We ran PBEsol on trigonal ScInGaN3 [No. 156] and found that its formation energy is -0.67 eV/atom.

When hexagonal KZnAs [No. 194] is calculated with PBEsol, the formation energy is -0.44 eV/atom.

When trigonal Cd3Se2Te [No. 164] is calculated with LDA, the formation energy is -0.37 eV/atom.

When tetragonal TiSiCN [No. 123] is calculated with PBEsol, the formation energy is -0.45 eV/atom.

We ran PBEsol on hexagonal AlP2 [No. 191] and found that its formation energy is 0.27 eV/atom.

We ran SCAN on tetragonal MgZn2O3 [No. 139] (remark: doubtful: it includes the strain energy of another functional's geometry) and found that its formation energy is -2.06 eV/atom.

In the lab, AlCu (η2, C2/m) shows a formation enthalpy of -39.9 kJ/mol. When orthorhombic AlCu [No. 59] is calculated with WC (remark: doubtful: it includes the strain energy of another functional's geometry), the formation energy is -0.16 eV/atom.

We ran PBE on PdAuSiSb [P3m1] and found that its formation energy is -0.12 eV/atom.

We ran PET-OMat-S (machine-learned potential) on tetragonal TiPtCoAl [No. 99] and found that its formation energy is -0.70 eV/atom.

When AgCuAl2 [P3m1] is calculated with PET-MAD-S 1.6 (machine-learned potential), the formation energy is 0.00 eV/atom.

When YZn (Pm-3m) is measured, the formation enthalpy is -89.79 kJ/mol (powder, 298 K, zinc vapour pressure by dew point). We ran revPBE on B2 YZn [Pm-3m] and found that its formation energy is -0.40 eV/atom.

When hexagonal BeZnS2 [No. 186] is calculated with PET-OMat-S (machine-learned potential), the formation energy is -0.89 eV/atom.

We ran LDA on tetragonal Al3PSb2 [No. 119] and found that its formation energy is -0.25 eV/atom.

We ran PBE on cubic Ti3AlGe [No. 221] and found that its formation energy is 0.26 eV/atom.

We ran PET-OMAD-S (machine-learned potential) on orthorhombic IrCu [No. 59] and found that its formation energy is 0.09 eV/atom.

In experiments on CuTlTe2 (phase not stated), the formation enthalpy is -72.6 kJ/mol (298 K, EMF). We ran r2SCAN on CuTlTe2 [I-42d] and found that its formation energy is -0.18 eV/atom.

We ran MACE-MPA-0 (machine-learned potential) on tetragonal CaNiBN [No. 129] and found that its formation energy is -0.91 eV/atom.

We ran PW91 on shandite-type Ni3Sn2S2 [R-3m] and found that its formation energy is -0.37 eV/atom.

Experiment gives Al4C3 (R-3m) a formation enthalpy of -215.8 kJ/mol, or -0.3195 eV/atom (298 K). We ran PBEsol on rhombohedral Al4C3 and found that its formation energy is -0.11 eV/atom.

When tetragonal Al2TaRu3 [No. 123] is calculated with PBEsol, the formation energy is -0.65 eV/atom.

When rhombohedral ZnCS3 [No. 167] is calculated with PBE+D4 (remark: doubtful: it includes the strain energy of another functional's geometry), the formation energy is -0.11 eV/atom.

When rhombohedral Li5Zn2 [No. 166] is calculated with PBEsol, the formation energy is -0.09 eV/atom.

We ran PET-MAD-S 1.6 (machine-learned potential) on tetragonal MoSiAs [No. 129] and found that its formation energy is -0.30 eV/atom.

We ran PW91 on NbCu [P63/mmc] and found that its formation energy is 0.56 eV/atom.

When hexagonal ZrWC2 [No. 187] is calculated with r²SCAN+rVV10, the formation energy is -0.50 eV/atom.

We ran r2SCAN on cubic LiAlSi [No. 216] and found that its formation energy is -0.27 eV/atom.

We ran PBE on tetragonal Li2CaSiO4 [No. 121] and found that its formation energy is -2.71 eV/atom.

When cubic LiPd7 [No. 225] is calculated with PBE, the formation energy is -0.16 eV/atom.

When trigonal InBSbP [No. 156] is calculated with PBE, the formation energy is -0.02 eV/atom.

We ran PBEsol on LiMg2Ag3 [P-3m1] and found that its formation energy is -0.23 eV/atom.

When TiTaCN [P4/mmm] is calculated with PBE, the formation energy is -1.09 eV/atom.

When trigonal MgCd2Te3 [No. 156] is calculated with SCAN, the formation energy is -0.65 eV/atom.